formula	space group	functional	volume [Å³ per atom]	measured
orthorhombic Sn2CaBrCl5	Amm2	r²SCAN+rVV10	25.2	-
monoclinic Bi2S3	P2_1/m	r2SCAN	26.7	Bi2S3 (Pnma): volume 25.35 Å³/atom (diffraction)
monoclinic Tl5O4F2	C2/m	r²SCAN+rVV10	18.7	-
rhombohedral AsI3	R-3	rev-vdW-DF2	36.9	volume 40.19 Å³/atom (diffraction)
orthorhombic TcCrNaO4	Cmc2_1	r²SCAN+U	10.4	-
orthorhombic ZrNiRbF7	Amm2	r²SCAN+U	14.7	-
RbNa3Pt2C4	P-3m1	r²SCAN+rVV10	20.4	-
ilmenite-type MnSnO3	R-3	PBE	12.4	volume 12.02 Å³/atom (diffraction)
CaAlSiN3	Cc	r2SCAN	11.7	-
orthorhombic UBN	Cmcm	r2SCAN	11.9	volume 11.75 Å³/atom (diffraction)
monoclinic CaSrP4O12	C2	HSE06	14.5	-
orthorhombic CoMnAs	Pnma	PBE	12.8	-